With a calculation of effective masses (r2SCAN on HSE06's structure, without spin-orbit coupling), we obtain for Mg2HgS3 in Cmc21 a density-of-states mass of the electrons of 0.28 mₑ, a density-of-states mass of the holes of 2.63 mₑ, a mean hole mass of 1.92 mₑ, an electrons' least distance to the next band, among the states near their edge of 1.00 eV, an electron mass in the lightest direction of 0.28 mₑ and an electron mass in the heaviest direction of 0.31 mₑ.

With r2SCAN, we obtain for the (101) surface of MnGa2S4 in I-4 (remark: may be polar) a surface energy of 0.62 J/m².

Calculations on monoclinic Ca6K2Si4O15 in P2/c with r2SCAN yield a volume of 13.0 Å³ per atom.

Calculations on monoclinic ordered Sr0.5Ca0.5O2 in C2 (start: r²SCAN) with GW (G₀W₀@r2SCAN) yield a calculated band gap of 6.29 eV.

With r2SCAN, we obtain for a (041)-oriented surface of orthorhombic Ni5ThSi3 in Cmcm (spin-unpolarized) a surface energy of 2.10 J/m².

With RPBE, we obtain for a (0001)-oriented surface of rhombohedral Ni8P3 in R-3c an adsorption energy of C by RPBE of 2.849 eV, an adsorption energy of CH3 by RPBE of 0.85 eV and an adsorption energy of C less that of CH3 by RPBE of 2.00 eV.

Calculations on BaAl2GeS6 in P1 with r2SCAN yield a bulk modulus of 36 GPa.

With r2SCAN, we obtain for orthorhombic FeMnB2 in Pmc21 a mean surface energy of the equilibrium shape of 2.44 J/m², a share of the equilibrium shape on its main form of face of 32 %, a flatness of the equilibrium shape of 1.07, an elongation of the equilibrium shape of 1.071, a sphericity of the equilibrium shape of 0.93 and a formation energy of a 5 nm particle of -0.206 eV per atom.

With HSE06, we obtain for tetragonal Li10SiP2S12 in P42mc a net magnetic moment of 0.00 μB per atom.

With r2SCAN, we obtain for a (111)-oriented surface of monoclinic Au5Ag in Cm a surface energy of 0.91 J/m².

Calculations on cubic IrSi (iridium monosilicide) in P213 with r2SCAN yield a volume of 13.2 Å³ per atom. As measured, IrSi (Pnma) has a volume of 13.99 Å³/atom (diffraction).

Calculations on a (310)-oriented surface of tetragonal OsTa4 in I4/m with r2SCAN yield a surface energy of 2.81 J/m².

With r2SCAN, we obtain for monoclinic Ti4N5 in C2/m a shear modulus of 155 GPa and a Young's modulus of 385 GPa.

Calculations on CaIn3 in Pm-3m with r2SCAN+rVV10 yield a bulk modulus of 45 GPa.

Calculations on ThCu2Ga2 in P4/nmm with r2SCAN yield a formation energy of -0.48 eV per atom.

With r2SCAN, we obtain for a (10-11)-oriented surface of rhombohedral Cu10MgY in R3m a surface energy of 1.49 J/m².

With HSE06, we obtain for monoclinic Y2OS2 in P21/c a calculated band gap of 3.57 eV.

With r2SCAN+rVV10, we obtain for CaZnBi2 in I4/mmm a density of 8.02 g/cm³, a cohesive energy of 2.70 eV/atom and a states at Fermi level of 0.17 per eV per atom.

With r2SCAN+rVV10, we obtain for orthorhombic ReThB4 in Cmmm a formation energy of -0.59 eV per atom.

With HSE06, we obtain for orthorhombic TlSm2Te in Cmcm (remark: 4f levels left out) a calculated band gap of 0.00 eV.

Calculations on the (11-20) surface of α-LiGaO2 in R-3m with RPBE yield an adsorption energy of whole H2 in RPBE of -0.10 eV.

Calculations on orthorhombic Hg3AsO7B in Pna21 with r2SCAN yield an electronic permittivity by r2SCAN of 4.35.

Calculations on a (331)-oriented surface of cubic Zn2AuZr in Fm-3m with r2SCAN yield a work function of 4.33 eV.

Calculations on trigonal BiHgP in P3m1 with r2SCAN+rVV10 yield a net magnetic moment of 0.00 μB per atom.